DFT results

crystal	space group	experimental value	functional	volume [Å³ per atom]
Al12Sc7Y9La3SbO48	No. 146	-	DFT (r2SCAN)	12.1
HfBi2PbBa4O12	No. 148	-	DFT (r2SCAN)	15.9
Ti2Dy2O7	No. 4	-	DFT (r2SCAN)	11.7
Mo3Nb2Ge3	No. 87	-	DFT (r2SCAN)	15.7
Sr2MgZnC4N8	No. 50	-	r2SCANh	13.0
IrRuCa	No. 74	-	DFT (r2SCAN)	17.9
Sc3Bi2Se	Fddd	-	DFT (r2SCAN)	24.8
Nb3Ti6AgO20	No. 5	-	hybrid DFT (HSE06)	12.2
Pb2SrSeS2	No. 71	-	r2SCAN+rVV10	27.6
Rh4La3CaO14	No. 53	-	DFT (r2SCAN)	12.7
Ho6PoO12	No. 148	-	DFT (r2SCAN)	13.7
V2Ca3O8	No. 15	-	hybrid DFT (HSE06)	12.7
ScNb4C4N	I4/mmm	-	DFT (r2SCAN)	11.3
MgO	No. 216	MgO (Fm-3m): volume = 9.34 Å³/atom (296 K, diffraction)	hybrid DFT (HSE06)	11.9
IrOsBaP2	No. 119	-	DFT (r2SCAN)	20.2
KBa2SnSbH2(CN2)	No. 156	-	r2SCAN+rVV10	25.4
MgCaSe2	No. 166	-	r2SCAN+rVV10	22.9
Hg4K3RbSb4Te10Se2	No. 6	-	DFT (r2SCAN)	38.0
Al2CaSi2	No. 164	volume = 21.11 Å³/atom (diffraction)	DFT (r2SCAN)	21.1
Tl2SrTe2	P-3m1	-	rev-vdW-DF2	38.0
Be4SiC3	P-4m2	-	DFT (r2SCAN)	7.6
Ni3Ga4Ge4	P-43m	-	DFT (r2SCAN)	15.7
Ti20Ge9Sb3	No. 6	-	DFT (r2SCAN)	16.7
Zr2Hf2AgLaSr2O12	No. 1	-	DFT (r2SCAN)	13.6